tetragonal Sr3Fe2O5Br2 (I4/mmm), +1% biaxial strain in the (001) plane by PBE+D3(BJ) (remark: not the ground state) -> a-axis lattice constant 3.956 angstrom, c 25.25 angstrom, D_calc 5.163 g cm⁻³, mean nearest-neighbour (NN) spacing 2.313 angstrom, shortest Sr–neighbor distance in the first coordination shell 2.536 angstrom, maximum first-shell bond length around strontium 2.869 angstrom; vs measured: unstrained Sr3Fe2O5Br2 (I4/mmm): a = 3.96, c = 25.425 Å (powder XRD)